Relaxed structures from a DFT study of Se on O's site in HfZrO4 (Cmmm)

They can include metastable forms and reference structures, such as a clean host or a free molecule. Learned potentials proposed many of the starting structures, and made any amorphous part.

A periodic cell (Hf12O47SeZr12), relaxed in r2SCAN with forces of up to 0.25 eV/Å left:
72
Lattice="6.855 -6.8707 0 -6.855 -6.8707 0 0 0 -9.7154" pbc="T T T"
Hf 6.543 -6.96 -9.714
O -2.002 -6.95 -9.714
O -0.233 -12.41 -8.064
Zr -0.055 -10.328 -8.093
O -3.383 -8.996 -8.101
O 3.387 -9.02 -8.14
O -0.051 -8.185 -8.058
Zr 3.356 -6.935 -8.063
O -0.026 -5.564 -8.094
O 3.408 -4.783 -8.087
Zr -0.057 -3.459 -8.091
O -0.052 -1.325 -8.115
Zr -3.124 -6.95 -7.984
O -3.106 -4.753 -7.971
O -4.739 -6.867 -6.551
O 1.355 -10.356 -6.524
Hf -6.826 -6.856 -6.502
O 4.774 -6.929 -6.491
Hf 3.427 -3.453 -6.469
Hf -3.399 -3.418 -6.48
O 1.357 -3.432 -6.526
O -1.347 -10.272 -6.431
Hf 0.045 -6.857 -6.444
O 2.093 -6.875 -6.448
O -1.311 -3.351 -6.42
O -2.02 -6.877 -6.301
O 0.028 -12.424 -4.859
Zr 0.055 -10.301 -4.857
O -3.508 -8.989 -4.859
O 3.419 -8.967 -4.859
O 0.098 -8.201 -4.86
Zr 3.508 -6.883 -4.859
Zr -3.561 -6.845 -4.856
O 0.07 -5.518 -4.857
O 3.432 -4.77 -4.857
O -3.466 -4.747 -4.858
Zr 0.072 -3.391 -4.86
O 0.077 -1.287 -4.859
O -2.019 -6.885 -3.416
O -1.348 -10.27 -3.287
Hf 0.047 -6.859 -3.275
O 2.094 -6.878 -3.268
O -1.308 -3.35 -3.297
O 1.357 -10.353 -3.192
Hf -6.823 -6.855 -3.215
O -4.738 -6.867 -3.164
O 4.774 -6.929 -3.227
Hf -3.396 -3.416 -3.237
O 1.356 -3.431 -3.191
Hf 3.429 -3.448 -3.248
O -0.235 -12.411 -1.654
O -0.056 -8.184 -1.657
Zr -3.118 -6.945 -1.73
Zr 3.36 -6.933 -1.654
O -3.104 -4.753 -1.748
Zr -0.054 -10.328 -1.624
O -3.383 -8.994 -1.615
O 3.389 -9.022 -1.576
O -0.031 -5.567 -1.624
O 3.407 -4.782 -1.631
Zr -0.055 -3.459 -1.622
O -0.055 -1.325 -1.602
O -1.382 -10.291 -0.001
O 1.301 -10.223 -0.003
Hf 0.049 -6.917 0
O 2.054 -6.882 -0.002
O 4.606 -6.845 0
Se -4.811 -6.201 -0.008
Hf -3.471 -3.637 0
Hf 3.387 -3.5 -0.001
O -1.368 -3.405 0
O 1.319 -3.434 0

A periodic cell (Hf12O47SeZr12, charge +2), relaxed in r2SCAN with forces of up to 0.25 eV/Å left:
72
Lattice="6.855 -6.8707 0 -6.855 -6.8707 0 0 0 -9.7154" pbc="T T T"
O 1.292 -10.264 -9.669
O 4.748 -6.934 -9.688
O 1.28 -3.564 -9.683
Hf 3.318 -3.647 -9.682
O -1.389 -3.395 -9.7
Hf 3.408 -10.266 -9.62
Hf 0.198 -6.64 -9.622
O -1.786 -7.041 -9.508
O -3.56 -8.995 -8.179
O 0.119 -1.226 -8.169
O -0.045 -12.329 -8.148
Zr -0.06 -10.165 -8.079
O 0.196 -8.12 -8.072
O -3.446 -4.787 -8.077
Zr -0.039 -3.33 -8.06
O 3.356 -9.008 -8.029
Zr -3.306 -6.896 -8.023
Zr 3.411 -6.919 -8.023
O 0.07 -5.458 -8.003
O 3.445 -4.801 -8.024
Hf 0.071 -13.637 -6.488
O -1.422 -10.147 -6.506
O -4.726 -6.858 -6.501
O -2.024 -6.925 -6.492
O 4.822 -6.942 -6.522
O -1.418 -3.382 -6.505
Hf 3.345 -3.383 -6.471
Hf 3.342 -10.368 -6.431
O 1.25 -10.309 -6.433
Hf 0.048 -6.855 -6.446
O 2.129 -6.876 -6.411
O 1.284 -3.362 -6.437
O -0.191 -12.334 -4.881
Zr 3.55 -6.938 -4.876
O -0.018 -5.477 -4.885
O -3.354 -4.795 -4.85
O 3.472 -4.803 -4.905
Zr -0.124 -3.346 -4.864
O -0.091 -1.27 -4.899
Zr -0.149 -10.222 -4.849
O 3.388 -9.052 -4.796
O -3.462 -9.039 -4.804
O 0.041 -8.134 -4.816
Zr -3.413 -6.927 -4.767
O -4.921 -6.757 -3.598
Hf 0.018 -13.701 -3.271
O 1.281 -10.338 -3.286
O 2.14 -6.858 -3.257
Hf 0.133 -6.699 -3.296
Hf 3.306 -3.608 -3.27
O 1.264 -3.48 -3.274
O 4.776 -6.955 -3.226
O -1.975 -6.948 -3.198
Hf -3.482 -3.526 -3.247
O -1.414 -3.456 -3.173
O -1.465 -10 -3.065
Zr 3.461 -6.984 -1.655
O -0.222 -12.34 -1.647
Zr 0.105 -10.342 -1.615
O -3.723 -9.208 -1.589
O 3.374 -9.082 -1.615
O -0.034 -8.102 -1.605
O 0.029 -5.492 -1.608
O 3.437 -4.884 -1.622
Zr -0.027 -3.36 -1.608
O 0.024 -1.27 -1.595
Zr -2.154 -8.023 -1.52
O -3.708 -4.818 -1.445
Se -4.348 -6.471 -0.926
O -1.458 -10.002 -0.125
O 2.175 -6.881 0
Hf 6.69 -6.786 -0.011

A periodic cell (Hf12O47SeZr12, charge +4), relaxed in r2SCAN with forces of up to 0.21 eV/Å left:
72
Lattice="6.855 -6.8707 0 -6.855 -6.8707 0 0 0 -9.7154" pbc="T T T"
O 4.735 -6.956 -9.713
O 2.123 -6.845 -9.659
O 1.266 -3.567 -9.663
Hf 3.297 -3.624 -9.663
O 1.299 -10.286 -9.647
Hf 3.401 -10.263 -9.631
O -1.968 -7.007 -9.628
Hf 0.127 -6.659 -9.617
O -0.026 -12.35 -8.161
Zr -0.107 -10.189 -8.086
O -3.54 -8.979 -8.144
O 0.057 -8.118 -8.083
O -3.477 -4.857 -8.139
Zr -0.074 -3.347 -8.061
O 0.118 -1.232 -8.143
O 3.374 -9.026 -8.043
Zr 3.458 -6.914 -8.025
O -0.057 -5.482 -8.002
O 3.475 -4.791 -8.017
Zr -3.193 -6.934 -7.926
Hf 0.085 -13.63 -6.5
Hf 3.327 -10.4 -6.463
O 1.238 -10.307 -6.462
O -1.427 -10.156 -6.468
O 4.848 -6.93 -6.487
O -1.432 -3.396 -6.474
O 1.281 -3.388 -6.463
O -2.036 -6.954 -6.35
Hf 0.101 -6.863 -6.439
O 2.137 -6.862 -6.448
O -4.688 -6.845 -6.448
Hf 3.338 -3.39 -6.449
O 3.378 -9.026 -4.88
Zr 3.519 -6.917 -4.887
O -0.006 -5.471 -4.906
O 3.487 -4.797 -4.896
Zr -0.092 -3.353 -4.869
O 0.07 -1.244 -4.857
O -0.088 -12.352 -4.831
Zr -0.111 -10.193 -4.848
O -3.548 -9.009 -4.758
O 0.1 -8.129 -4.816
Zr -3.419 -6.925 -4.759
O -3.437 -4.808 -4.819
O 1.295 -10.305 -3.284
Hf 3.395 -10.281 -3.3
O -1.937 -7.004 -3.29
O 2.141 -6.83 -3.273
Hf 6.732 -6.841 -3.272
Hf 0.14 -6.661 -3.304
O 1.26 -3.547 -3.257
O 4.745 -6.966 -3.197
Hf 3.286 -3.638 -3.248
O -1.406 -3.386 -3.201
O -4.839 -6.662 -3.101
O -1.47 -9.978 -3.034
O -0.131 -12.371 -1.619
Zr 0.155 -10.361 -1.605
O -3.757 -9.182 -1.591
O 3.33 -9.061 -1.606
Zr -2.071 -8.145 -1.617
O 0.018 -8.102 -1.596
Zr 3.356 -6.965 -1.617
O -0.016 -5.498 -1.6
O 3.431 -4.876 -1.592
O -3.664 -4.79 -1.581
Zr -0.031 -3.371 -1.604
O 0.076 -1.264 -1.594
Se -4.198 -6.467 -1.467
O -1.459 -9.998 -0.154
Hf 6.66 -6.832 -0.008
O -1.404 -3.385 -0.001

A periodic cell (Hf12O47SeZr12, charge +1, atomic moments summing to 0.7 μB), relaxed in r2SCAN with forces of up to 0.28 eV/Å left:
72
Lattice="6.855 -6.8707 0 -6.855 -6.8707 0 0 0 -9.7154" pbc="T T T"
O -1.362 -10.266 -9.713
Hf 6.437 -6.979 -9.712
O -2.01 -6.926 -9.709
O 4.534 -6.834 -9.714
O -1.338 -3.362 -9.713
O -0.219 -12.427 -8.094
Zr -0.04 -10.344 -8.086
O 3.38 -8.967 -8.109
O -3.39 -8.944 -8.098
O -0.02 -8.194 -8.067
O -0.041 -5.567 -8.088
O -3.25 -4.747 -8.073
O 3.401 -4.736 -8.091
Zr -0.008 -3.458 -8.088
O -0.06 -1.325 -8.113
Zr 3.312 -6.854 -8.046
Zr -3.065 -6.901 -7.947
O -4.733 -6.847 -6.556
O 1.35 -10.357 -6.511
Hf -3.428 -10.295 -6.461
Hf 3.439 -10.289 -6.476
Hf -6.824 -6.857 -6.499
O 4.772 -6.891 -6.51
O -1.333 -3.403 -6.457
O 1.351 -3.413 -6.5
O -1.348 -10.279 -6.447
Hf 0.059 -6.862 -6.433
O 2.095 -6.842 -6.417
O -2.005 -6.852 -6.275
O 0.03 -12.431 -4.854
Zr 0.034 -10.307 -4.856
O -3.489 -8.962 -4.86
O 3.424 -8.964 -4.862
O 0.092 -8.209 -4.859
Zr 3.546 -6.86 -4.859
Zr -3.581 -6.837 -4.857
O 0.07 -5.519 -4.854
O -3.465 -4.733 -4.855
O 3.446 -4.741 -4.854
Zr 0.021 -3.406 -4.858
O 0.044 -1.292 -4.857
O -2.006 -6.863 -3.439
Hf -3.429 -10.283 -3.251
O -1.349 -10.273 -3.269
Hf 0.062 -6.869 -3.281
O 2.096 -6.846 -3.296
O -1.332 -3.39 -3.261
O 1.351 -10.353 -3.201
Hf 3.438 -10.279 -3.242
Hf -6.822 -6.859 -3.207
O 4.774 -6.9 -3.208
O -4.728 -6.844 -3.155
O 1.35 -3.412 -3.213
Zr -3.056 -6.882 -1.758
Zr 3.322 -6.85 -1.672
O -3.231 -4.738 -1.652
O -0.229 -12.424 -1.624
Zr -0.044 -10.347 -1.627
O 3.38 -8.964 -1.605
O -3.388 -8.936 -1.613
O -0.027 -8.194 -1.646
O -0.055 -5.569 -1.629
O 3.405 -4.732 -1.627
Zr -0.013 -3.459 -1.626
O -0.052 -1.326 -1.594
O 1.349 -10.404 -0.002
Hf 0.038 -6.915 0.001
O 2.034 -6.85 -0.004
Se -4.855 -6.407 -0.008
Hf -3.405 -3.427 -0.001
O 1.341 -3.432 -0.001
Hf 3.414 -3.432 -0.001

A periodic cell (Hf12O47SeZr12, charge +3, atomic moments summing to 0.7 μB), relaxed in r2SCAN with forces of up to 0.23 eV/Å left:
72
Lattice="6.855 -6.8707 0 -6.855 -6.8707 0 0 0 -9.7154" pbc="T T T"
O 1.296 -10.274 -9.661
O 2.153 -6.862 -9.692
O 4.744 -6.95 -9.7
O 1.273 -3.569 -9.674
Hf 3.306 -3.642 -9.673
O -1.396 -3.39 -9.712
Hf 3.405 -10.259 -9.626
Hf 0.168 -6.644 -9.619
O -1.864 -7.024 -9.549
O -0.032 -12.338 -8.159
O -3.553 -8.988 -8.162
O 0.125 -1.227 -8.16
Zr -0.079 -10.172 -8.086
O 0.137 -8.118 -8.079
O -3.467 -4.824 -8.114
Zr -0.056 -3.337 -8.062
O 3.363 -9.017 -8.038
Zr -3.253 -6.917 -7.955
Zr 3.43 -6.917 -8.024
O 0.017 -5.468 -8
O 3.459 -4.798 -8.018
Hf 0.068 -13.633 -6.5
Hf 3.335 -10.386 -6.45
O -1.424 -10.151 -6.492
O 4.83 -6.937 -6.508
O -4.717 -6.849 -6.456
O -1.425 -3.389 -6.494
Hf 3.341 -3.386 -6.459
O 1.243 -10.307 -6.448
O -2.036 -6.944 -6.423
Hf 0.07 -6.86 -6.441
O 2.13 -6.871 -6.427
O 1.282 -3.376 -6.45
O -0.147 -12.339 -4.865
Zr 3.537 -6.926 -4.88
O -0.014 -5.477 -4.89
O 3.48 -4.8 -4.9
Zr -0.109 -3.354 -4.868
O -0.018 -1.261 -4.889
Zr -0.133 -10.207 -4.849
O -3.5 -9.026 -4.783
O 3.383 -9.04 -4.841
O 0.066 -8.132 -4.815
O -3.385 -4.8 -4.843
Zr -3.441 -6.924 -4.733
O -4.878 -6.707 -3.356
O 1.287 -10.323 -3.29
Hf 3.382 -10.336 -3.283
O 2.142 -6.849 -3.266
Hf 6.818 -6.835 -3.289
Hf 0.135 -6.687 -3.294
Hf 3.296 -3.621 -3.259
O 1.262 -3.506 -3.27
O -1.96 -6.978 -3.229
O 4.766 -6.964 -3.213
O -1.411 -3.423 -3.186
O -1.469 -9.986 -3.048
O -0.185 -12.354 -1.639
Zr 0.132 -10.352 -1.615
O -3.737 -9.197 -1.586
O 3.354 -9.074 -1.615
Zr -2.105 -8.084 -1.55
O -0.003 -8.105 -1.598
Zr 3.416 -6.975 -1.642
O 0.011 -5.492 -1.605
O 3.436 -4.881 -1.609
Zr -0.026 -3.365 -1.61
O 0.067 -1.263 -1.595
O -3.703 -4.807 -1.511
Se -4.285 -6.464 -1.175
O -1.46 -9.995 -0.142
Hf 6.675 -6.807 -0.015

A periodic cell (Hf12O47SeZr12, charge +6), relaxed in r2SCAN with forces of up to 0.32 eV/Å left:
72
Lattice="6.855 -6.8707 0 -6.855 -6.8707 0 0 0 -9.7154" pbc="T T T"
Hf 3.295 -3.617 -9.658
O 1.343 -10.263 -9.612
Hf 3.442 -10.194 -9.605
Hf 6.555 -6.999 -9.605
O 2.071 -6.822 -9.638
Hf 0.076 -6.641 -9.606
O 1.272 -3.585 -9.646
O -0.019 -12.4 -8.205
O -3.526 -8.966 -8.16
O -3.467 -4.841 -8.181
Zr -0.107 -10.222 -8.085
O 0.004 -8.137 -8.112
O 0.083 -1.277 -8.065
O 3.386 -9.004 -8.022
Zr -3.199 -6.923 -7.967
Zr 3.405 -6.876 -8.003
O -0.104 -5.514 -7.984
O 3.479 -4.772 -8.017
Zr -0.069 -3.409 -8.035
Hf 0.099 -13.588 -6.487
O 1.227 -10.351 -6.455
O -1.416 -10.184 -6.47
O 4.846 -6.877 -6.504
O -4.676 -6.821 -6.453
Hf -3.533 -3.548 -6.471
O -1.441 -3.434 -6.481
O 1.285 -3.411 -6.453
O -2.042 -6.968 -6.387
Hf 0.088 -6.934 -6.439
O 2.118 -6.859 -6.417
Hf 3.343 -3.365 -6.45
O 3.398 -8.995 -4.919
Zr 3.543 -6.874 -4.894
O -0.066 -5.507 -4.924
O 3.509 -4.773 -4.896
Zr -0.106 -3.424 -4.889
O 0.039 -1.287 -4.904
O -0.098 -12.402 -4.77
Zr -0.127 -10.23 -4.836
O 0.037 -8.154 -4.786
Zr -3.348 -6.908 -4.793
O -3.4 -4.791 -4.801
O -3.512 -8.99 -4.748
Hf 6.701 -7.007 -3.353
O 1.324 -10.329 -3.305
Hf 3.428 -10.201 -3.344
O 2.118 -6.816 -3.309
Hf 0.114 -6.65 -3.316
O 1.264 -3.56 -3.279
Hf 3.282 -3.624 -3.253
O -1.99 -6.982 -3.184
O -1.385 -3.327 -3.18
O 4.748 -6.935 -3.141
O -4.821 -6.686 -3.148
O -1.42 -10.026 -2.982
Zr 0.286 -10.193 -1.596
O -3.766 -9.139 -1.593
O 3.27 -9.046 -1.614
Zr -2.044 -8.228 -1.614
O 0.066 -8.108 -1.6
Zr 3.252 -6.938 -1.614
O -0.01 -5.497 -1.605
O 3.414 -4.86 -1.593
O -3.698 -4.799 -1.63
Zr 0.016 -3.397 -1.603
O 0.142 -1.234 -1.57
O 0.517 -12.447 -1.462
Se -4.643 -6.185 -1.539
O -1.409 -10.044 -0.201
O -2.04 -6.988 -0.026
O 4.664 -6.963 -0.014
O -1.376 -3.328 -0.017

A periodic cell (Hf12O47SeZr12, charge +5, atomic moments summing to 0.8 μB), relaxed in r2SCAN with forces of up to 0.30 eV/Å left:
72
Lattice="6.855 -6.8707 0 -6.855 -6.8707 0 0 0 -9.7154" pbc="T T T"
O -2.021 -6.994 -9.708
Hf 6.595 -6.87 -9.687
O 1.267 -3.579 -9.655
Hf 3.289 -3.626 -9.66
O 1.32 -10.295 -9.637
Hf 3.418 -10.225 -9.611
O 2.095 -6.826 -9.642
Hf 0.106 -6.644 -9.612
O -0.032 -12.362 -8.166
O -3.531 -8.971 -8.154
O -3.472 -4.855 -8.159
Zr -0.102 -10.199 -8.082
O 0.016 -8.116 -8.098
Zr -0.071 -3.354 -8.051
O 0.112 -1.24 -8.121
O 3.377 -9.018 -8.033
Zr 3.436 -6.897 -8.011
O -0.084 -5.488 -7.995
O 3.478 -4.783 -8.017
Zr -3.19 -6.932 -7.942
Hf 0.088 -13.624 -6.486
O 1.239 -10.312 -6.461
O -1.421 -10.165 -6.47
O 4.847 -6.913 -6.492
Hf -3.523 -3.544 -6.466
O -1.434 -3.4 -6.476
O 1.286 -3.39 -6.459
Hf 3.344 -3.381 -6.452
O -2.036 -6.956 -6.366
Hf 0.099 -6.877 -6.437
O 2.128 -6.86 -6.434
O -4.674 -6.837 -6.45
O 3.387 -9.008 -4.906
Zr 3.532 -6.894 -4.889
O -0.04 -5.478 -4.907
O 3.494 -4.786 -4.898
Zr -0.092 -3.362 -4.875
O 0.066 -1.246 -4.85
O -0.098 -12.363 -4.807
Zr -0.111 -10.204 -4.849
O -3.528 -9 -4.756
O 0.057 -8.133 -4.803
Zr -3.377 -6.922 -4.785
O -3.415 -4.801 -4.808
O 1.315 -10.32 -3.293
Hf 3.411 -10.226 -3.333
Hf 6.707 -6.87 -3.268
O 2.124 -6.822 -3.294
Hf 0.123 -6.656 -3.308
O 1.262 -3.552 -3.266
Hf 3.28 -3.633 -3.253
O -1.978 -7.004 -3.208
O 4.733 -6.962 -3.167
O -1.398 -3.363 -3.191
O -4.822 -6.656 -3.127
O -1.449 -10.007 -3.014
O -0.003 -12.405 -1.578
Zr 0.209 -10.371 -1.605
O -3.758 -9.151 -1.594
O 3.306 -9.06 -1.607
Zr -2.003 -8.246 -1.607
O 0.061 -8.118 -1.593
Zr 3.292 -6.955 -1.615
O -0.011 -5.498 -1.603
O 3.42 -4.866 -1.594
O -3.659 -4.808 -1.607
Zr -0.014 -3.374 -1.603
O 0.124 -1.259 -1.573
Se -4.252 -6.404 -1.529
O -1.444 -10.011 -0.174
O 4.688 -6.972 -0.007
O -1.396 -3.371 -0.008

A periodic cell (Hf12O47SeZr12), relaxed in r2SCAN with forces of up to 0.16 eV/Å left:
72
Lattice="6.855 -6.8707 0 -6.855 -6.8707 0 0 0 -9.7154" pbc="T T T"
O 2.118 -6.833 -9.671
Se -0.659 -12.33 -8.102
Zr 0.15 -9.972 -8.095
O 3.386 -8.959 -8.098
O -3.442 -8.938 -8.099
O -0.065 -8.027 -8.099
Zr -3.372 -6.827 -8.099
Zr 3.64 -6.814 -8.098
O 0.029 -5.512 -8.099
O -3.43 -4.728 -8.099
O 3.341 -4.706 -8.098
Zr 0.07 -3.478 -8.098
O 0.094 -1.388 -8.098
O 1.363 -10.254 -6.476
Hf 3.463 -10.253 -6.476
Hf -3.399 -10.244 -6.477
O -1.344 -10.07 -6.451
O -4.769 -6.911 -6.482
O -2.06 -6.832 -6.469
O 2.118 -6.832 -6.526
O -1.321 -3.405 -6.482
Hf 0.053 -6.801 -6.444
O 1.346 -3.387 -6.437
Hf 0.059 -0.282 -6.364
O 4.77 -7.208 -6.349
O -0.008 -12.465 -4.92
Zr -0.029 -10.348 -4.883
O 0.055 -8.194 -4.878
Zr -3.417 -6.864 -4.855
Zr 3.402 -6.894 -4.861
O -3.427 -4.765 -4.902
O 3.484 -4.76 -4.905
O -3.462 -8.976 -4.817
O 3.363 -9.015 -4.809
O 0.006 -5.561 -4.828
Zr -0.011 -3.49 -4.83
O 0.024 -1.394 -4.702
Hf -0.024 -13.657 -3.244
O 1.308 -10.376 -3.24
O -1.343 -10.322 -3.24
Hf 0.007 -6.956 -3.241
O -2.071 -6.883 -3.241
O 2.066 -6.874 -3.241
O -4.769 -6.785 -3.242
O 4.763 -6.831 -3.24
Hf -3.472 -3.485 -3.241
O -1.373 -3.5 -3.241
O 1.355 -3.538 -3.242
Hf 3.42 -3.475 -3.242
O 0.028 -1.394 -1.782
O -3.462 -8.976 -1.665
O 3.362 -9.014 -1.673
O 0.008 -5.562 -1.654
Zr -0.011 -3.49 -1.653
O -0.01 -12.467 -1.564
Zr -0.029 -10.349 -1.596
O 0.054 -8.194 -1.604
Zr -3.419 -6.864 -1.629
Zr 3.401 -6.892 -1.619
O -3.427 -4.765 -1.58
O 3.483 -4.76 -1.577
O 4.77 -7.208 -0.133
Hf 0.058 -0.283 -0.118
O 1.362 -10.254 -0.004
Hf 3.463 -10.251 -0.007
Hf -3.399 -10.243 -0.005
O -1.346 -10.071 -0.031
O -4.769 -6.911 0
O -2.061 -6.832 -0.014
Hf 0.053 -6.802 -0.038
O -1.32 -3.404 0
O 1.345 -3.387 -0.045

A periodic cell (Hf12O47SeZr12, charge +2), relaxed in r2SCAN with forces of up to 0.17 eV/Å left:
72
Lattice="6.855 -6.8707 0 -6.855 -6.8707 0 0 0 -9.7154" pbc="T T T"
O -2.088 -6.82 -9.707
Hf 3.345 -3.405 -9.704
O -1.294 -3.33 -9.69
O -1.232 -10.561 -9.459
Se -0.83 -12.073 -8.445
O -3.404 -8.953 -8.119
O 3.126 -9.006 -8.054
O -0.015 -8.046 -8.098
Zr -3.432 -6.832 -8.102
Zr 3.44 -6.843 -8.117
O 0.001 -5.472 -8.089
O -3.407 -4.724 -8.103
O 3.262 -4.723 -8.081
Zr 0.093 -3.424 -8.066
O 0.033 -1.247 -8.084
Zr 0.513 -9.913 -7.992
Hf -3.337 -10.239 -6.475
O -1.263 -10.087 -6.514
O 4.778 -7.02 -6.475
O -4.815 -6.846 -6.488
O -2.094 -6.841 -6.482
O 2.066 -6.844 -6.489
O -1.277 -3.364 -6.482
Hf -0.017 -6.78 -6.434
Hf -3.322 -3.437 -6.436
O 1.387 -3.348 -6.442
O 1.433 -10.361 -6.304
Hf 0.005 -0.221 -6.306
O -0.07 -12.446 -4.939
Zr -0.098 -10.315 -4.867
O 0.011 -8.192 -4.876
Zr -3.435 -6.874 -4.851
Zr 3.399 -6.88 -4.868
O -3.369 -4.774 -4.873
O 3.514 -4.745 -4.891
O -3.414 -8.983 -4.818
O 3.45 -8.992 -4.832
O -0.003 -5.557 -4.807
Zr 0.067 -3.498 -4.826
O 0.036 -1.367 -4.763
O 2.054 -6.898 -3.253
O 4.757 -6.83 -3.25
O -1.338 -3.474 -3.266
Hf -0.031 -13.635 -3.242
O 1.332 -10.387 -3.23
O -1.32 -10.343 -3.188
Hf -0.013 -6.969 -3.228
O -2.084 -6.89 -3.242
O -4.781 -6.801 -3.235
Hf -3.421 -3.467 -3.25
O 1.381 -3.498 -3.213
Hf 3.45 -3.476 -3.22
O 0.001 -1.395 -1.826
O 3.37 -9.015 -1.68
O -0.009 -5.565 -1.655
Zr -0.045 -3.503 -1.669
O -0.028 -12.473 -1.583
Zr 0.09 -10.355 -1.645
O -3.333 -8.998 -1.596
Zr -3.415 -6.861 -1.629
Zr 3.406 -6.904 -1.636
O -3.368 -4.756 -1.583
O 3.473 -4.767 -1.559
O -0.043 -8.238 -1.548
Hf 0.026 -0.316 -0.171
O 4.708 -7.249 -0.074
O 1.415 -10.302 -0.049
O -4.807 -6.916 -0.018
Hf -0.012 -6.779 -0.019
O 2.06 -6.825 -0.003
Hf -3.347 -3.383 -0.021
O 1.336 -3.33 -0.047

A periodic cell (Hf12O47SeZr12, charge +4), relaxed in r2SCAN with forces of up to 0.16 eV/Å left:
72
Lattice="6.855 -6.8707 0 -6.855 -6.8707 0 0 0 -9.7154" pbc="T T T"
O -4.869 -6.89 -9.7
O -1.362 -10.552 -9.56
O 1.961 -7.197 -9.547
Se -0.496 -11.079 -8.095
Zr 1.353 -9.084 -8.098
O 3.435 -9.068 -8.096
O -3.427 -9.022 -8.098
O -0.303 -8.027 -8.098
Zr -3.493 -6.935 -8.095
Zr 3.546 -6.81 -8.099
O -0.001 -5.45 -8.095
O -3.457 -4.802 -8.096
O 3.327 -4.796 -8.095
Zr 0.026 -3.376 -8.096
O -0.094 -1.209 -8.097
O -1.361 -10.541 -6.635
O 1.964 -7.196 -6.644
O -4.87 -6.888 -6.495
O -2.177 -6.774 -6.455
Hf -0.148 -6.731 -6.457
Hf 3.35 -3.458 -6.464
O -1.272 -3.447 -6.456
O 1.338 -3.353 -6.472
O 1.493 -10.192 -6.385
O 4.741 -6.865 -6.444
Hf -3.27 -3.636 -6.396
Hf -0.048 -0.195 -6.314
O -0.023 -12.423 -4.921
Zr 0.05 -10.285 -4.859
O -3.346 -9.061 -4.863
O 3.52 -9.048 -4.873
O -0.13 -8.214 -4.928
Zr 3.312 -6.978 -4.855
O 3.334 -4.839 -4.895
Zr -3.512 -6.952 -4.833
O 0.043 -5.568 -4.802
O -3.429 -4.832 -4.795
Zr 0.049 -3.487 -4.806
O -0.051 -1.348 -4.764
Hf -0.101 -13.622 -3.241
O -1.296 -10.401 -3.24
O 1.336 -10.28 -3.238
Hf -0.095 -6.978 -3.238
O 2.002 -7.043 -3.237
O -4.862 -6.902 -3.238
O -2.15 -6.929 -3.24
O 4.669 -6.863 -3.238
Hf 3.474 -3.558 -3.239
O -1.312 -3.492 -3.239
Hf -3.381 -3.44 -3.238
O 1.398 -3.423 -3.239
O 0.043 -5.567 -1.675
O -3.427 -4.832 -1.682
Zr 0.051 -3.488 -1.672
O -0.054 -1.349 -1.715
O -0.02 -12.424 -1.56
Zr 0.049 -10.286 -1.62
O -3.343 -9.061 -1.613
O 3.521 -9.049 -1.603
Zr -3.51 -6.952 -1.646
Zr 3.314 -6.977 -1.618
O 3.332 -4.839 -1.583
O -0.131 -8.214 -1.548
Hf -0.048 -0.194 -0.166
O 1.492 -10.194 -0.094
Hf -3.268 -3.637 -0.08
O 4.744 -6.86 -0.033
O -2.179 -6.77 -0.022
Hf -0.15 -6.728 -0.02
Hf 3.351 -3.459 -0.013
O -1.271 -3.448 -0.021
O 1.337 -3.353 -0.005

A periodic cell (Hf12O47SeZr12, charge +1, atomic moments summing to 0.7 μB), relaxed in r2SCAN with forces of up to 0.15 eV/Å left:
72
Lattice="6.855 -6.8707 0 -6.855 -6.8707 0 0 0 -9.7154" pbc="T T T"
O 2.063 -6.826 -9.694
Se -0.529 -12.268 -8.099
Zr 0.219 -9.875 -8.096
O -3.464 -8.968 -8.099
O 3.339 -9.001 -8.099
O -0.084 -7.973 -8.099
Zr -3.433 -6.857 -8.099
Zr 3.433 -6.912 -8.099
O 0.001 -5.492 -8.099
O -3.416 -4.755 -8.099
O 3.595 -4.771 -8.099
Zr 0.089 -3.463 -8.097
O 0.078 -1.368 -8.098
Hf -3.356 -10.256 -6.469
O 1.385 -10.272 -6.471
O -1.305 -10.066 -6.479
O -4.815 -6.902 -6.481
O -2.102 -6.833 -6.473
O 2.066 -6.827 -6.504
Hf -3.371 -3.434 -6.464
O -1.302 -3.39 -6.48
O 1.382 -3.435 -6.451
O 4.753 -7.107 -6.439
Hf -0.02 -6.764 -6.43
Hf 0.01 -0.314 -6.337
O -0.03 -12.469 -4.923
Zr -0.009 -10.343 -4.881
O 0.035 -8.189 -4.892
Zr 3.405 -6.886 -4.859
O -3.42 -4.768 -4.879
O 3.507 -4.764 -4.899
O -3.438 -8.984 -4.832
O 3.407 -9 -4.839
Zr -3.439 -6.87 -4.849
O -0.024 -5.559 -4.805
Zr 0.014 -3.499 -4.827
O 0.009 -1.402 -4.691
Hf -0.031 -13.641 -3.245
O -1.321 -10.321 -3.239
O 1.331 -10.346 -3.241
Hf -0.012 -6.975 -3.241
O -2.094 -6.904 -3.24
O 2.065 -6.876 -3.243
O -4.791 -6.802 -3.243
O 4.75 -6.843 -3.24
Hf -3.442 -3.452 -3.241
O -1.35 -3.491 -3.24
O 1.38 -3.531 -3.243
Hf 3.445 -3.473 -3.242
O 0.017 -1.4 -1.791
O -3.442 -8.985 -1.651
O -0.021 -5.559 -1.677
Zr 0.018 -3.499 -1.656
O -0.031 -12.472 -1.56
Zr -0.008 -10.343 -1.597
O 3.402 -9.002 -1.644
O 0.036 -8.189 -1.589
Zr -3.447 -6.87 -1.633
Zr 3.398 -6.885 -1.624
O -3.421 -4.767 -1.603
O 3.505 -4.764 -1.584
Hf -0.023 -6.766 -0.051
Hf 0.003 -0.313 -0.143
Hf -3.355 -10.257 -0.012
O 1.384 -10.274 -0.008
O -1.307 -10.066 -0.005
O 4.752 -7.112 -0.049
O -4.817 -6.9 0
O -2.104 -6.834 -0.011
Hf -3.371 -3.434 -0.018
O -1.3 -3.388 -0.003
O 1.381 -3.437 -0.029
